Computed values

| crystal | space group | case | method | remark | result | measured |
|---|---|---|---|---|---|---|
| orthorhombic Y2MnS4 | Cmc2_1 | - | GAM | not the ground state | largest spin moment on one atom 4.467 μB | - |
| monoclinic Zn3CoF8 | C2/m | - | r2SCAN+rVV10 | - | largest spin moment on one atom 2.765 μB | - |
| (110)-oriented monoclinic Ga2V2O7 surface | C2/m | 14.6 Å film | HISS | - | largest spin moment on one atom 1.484 μB | - |
| rhombohedral Li2NiO6I | R3 | - | DFT (r2SCAN) | - | largest spin moment on one atom 1.927 μB | - |
| Cs2K2OsO4 | C2/m | - | DFT (PBEsol) | - | largest spin moment on one atom 0.894 μB | - |
| (010)-oriented triclinic V2Ti2O7 surface | P-1 | 5.0 Å film | r2SCAN+rVV10 | - | largest spin moment on one atom 1.526 μB | - |
| trigonal FeAlF6 | P-31c | neutral Fe-on-Al antisite, 48-atom cell | DFT (r2SCAN) | - | largest spin moment on one atom 4.205 μB | - |
| rhombohedral Sc7NiCl12 | R-3 | - | DFT (PBEsol) | doubtful: the moment doesn't fit the electron count, so bands are partly filled on this k-mesh | largest spin moment on one atom 0.361 μB | - |
| (001)-oriented monoclinic gadolinium disulfide surface | P2_1/c | 3.9 Å film | PBEsol+SOC | - | largest spin moment on one atom 6.732 μB; largest orbital moment on one atom, in size 0.029 μB | - |
| (001)-oriented monoclinic SrAgCrTe3 surface | P2_1/m | 9.4 Å film | r2SCAN+rVV10 | - | largest spin moment on one atom 3.556 μB | - |
| Rb2LiCrI6 | - | (10-10) slab, about 14 Å thick (on the ordered crystal's own axes) | hybrid DFT (HSE06) | - | largest spin moment on one atom 3.228 μB | - |
| (11-20)-oriented hexagonal Fe2Co surface | P-6m2 | 3.6 Å film | HSEsol | - | largest spin moment on one atom 3.311 μB | - |
| monoclinic V2Pt3S3Se7 | Cm | two-dimensional structure, 2 layers | DFT (PBEsol) | - | largest spin moment on one atom 1.088 μB | - |
| Mg2CrCo3S8 | R-3m | - | PBEsol+SOC | not the ground state | largest spin moment on one atom 2.766 μB; largest orbital moment on one atom, in size 0.020 μB | - |
| (100)-oriented tetragonal CsCuF3 surface | P4/mbm | 12.9 Å film | r2SCAN+rVV10 | - | largest spin moment on one atom 0.774 μB | - |
| cubic Cs2FeNiC6N6 | Fm-3m | - | DFT (PBEsol) | - | largest spin moment on one atom 1.596 μB | - |
| monoclinic Rb2PuO2Br4 | C2/m | - | DFT (PBEsol) | - | largest spin moment on one atom 2.412 μB | - |
| paramontroseite VO2 | Pnma | Hf substituting for V, 1 in 8 | HSE03 | doubtful: the cells may differ in a second way, such as a distortion that only some of them made, so their differences needn't come from the stated change | largest spin moment on one atom 1.125 μB | - |
| triclinic Cd2CoAs2O8 | P-1 | - | HSEsol | - | largest spin moment on one atom 2.709 μB | - |
| (10-10)-oriented trigonal TiMn2O6 surface | P-31m | 8.3 Å film | r2SCAN+rVV10 | not the ground state | largest spin moment on one atom 2.508 μB | - |
| Ca2Ta2O7 | Fd-3m | Si substituting for O (next to 4 Ca), 1 in 28 | DFT (PBEsol) | doubtful: two programs disagree under PBEsol | largest spin moment on one atom 0.833 μB | - |
| CaMnF6 | Fm-3m | (001) surface, 8.1 Å film | DFT (PBEsol) | - | largest spin moment on one atom 2.657 μB | - |
| tetragonal barium manganese tungstate | I4/mmm | - | DFT (PBEsol) | not the ground state; doubtful: the moment doesn't fit the electron count, so bands are partly filled on this k-mesh | largest spin moment on one atom 4.054 μB | Ba2MnWO6 (cubic double perovskite, Fm-3m): ordered moment = 4.5 μB (for Mn, 2 K, neutron powder diffraction) |
| (11-20)-oriented trigonal CsYMnBr6 surface | P312 | 3.5 Å film | HISS | - | largest spin moment on one atom 4.566 μB | - |